[r²SCAN] Sn4Sr3Se7 (space group P1): V/N = 30.0 Å^3/atom
[r²SCAN] EuF3 (space group Cmcm): V/N = 12.7 Å^3/atom [lab value: EuF3 (Pnma): volume = 12.74 Å³/atom (diffraction)]
[r²SCAN] NbAsSeS (space group R-3m): V/N = 23.4 Å^3/atom
[GGA-PBE] Pt2Cs (space group P6/mmm): V/N = 31.3 Å^3/atom
[r2SCAN+U] Ni3NaO6 (space group Cmcm): V/N = 11.5 Å^3/atom
[BEEF-vdW] ordered Ba0.5Sr0.5Al3 (space group Amm2): V/N = 25.0 Å^3/atom
[r2SCAN+rVV10] Mg2P2Se6 (space group R-3): V/N = 23.9 Å^3/atom [lab value: volume = 23.91 Å³/atom (diffraction)]
[r²SCAN] HfSi3 (space group Cmmm): V/N = 16.1 Å^3/atom
[r²SCAN] Pd3Ba (space group R-3m): V/N = 20.4 Å^3/atom
[r²SCAN] perovskite ZnKF3 (space group Pm-3m): V/N = 13.2 Å^3/atom [lab value: volume = 13.29 Å³/atom (diffraction)]
[r2SCAN+rVV10] Cu2PbO2 (space group C2/c): V/N = 14.6 Å^3/atom [lab value: volume = 15.08 Å³/atom (diffraction)]
[r²SCAN] BaPtAs (space group P-6m2): V/N = 26.1 Å^3/atom
[r²SCAN] ZnLiPS4 (space group I-4): V/N = 21.4 Å^3/atom [lab value: volume = 20.96 Å³/atom (diffraction)]
[r²SCAN] Ni12RaB6 (space group Cmcm): V/N = 10.8 Å^3/atom
[r²SCAN] RhOs2CeB2 (space group Cmmm): V/N = 13.4 Å^3/atom
[GGA-PBE] Pt2Si (space group Fm-3m): V/N = 15.8 Å^3/atom [lab value: Pt2Si (I4/mmm): volume = 15.49 Å³/atom (diffraction)]
[r²SCAN] AcOBr (space group P4/nmm): V/N = 23.5 Å^3/atom [lab value: volume = 22.62 Å³/atom (diffraction)]
[r²SCAN] LuOF (space group R-3m): V/N = 12.5 Å^3/atom
[r2SCAN+rVV10] RbGeBr3 (space group Pc): V/N = 33.9 Å^3/atom [lab value: RbGeBr3 (Pna21): volume = 34.80 Å³/atom (diffraction)]
[r²SCAN] TaMnFeSi (space group F-43m): V/N = 12.2 Å^3/atom
[r²SCAN] Rh5Cu3 (space group R-3m): V/N = 13.0 Å^3/atom
[r²SCAN] Ni4ThLa (space group Cmmm): V/N = 17.9 Å^3/atom
[GGA-PBE] OsAc (space group Cmcm): V/N = 29.3 Å^3/atom
[r²SCAN] Pt7NiV (space group P312): V/N = 14.7 Å^3/atom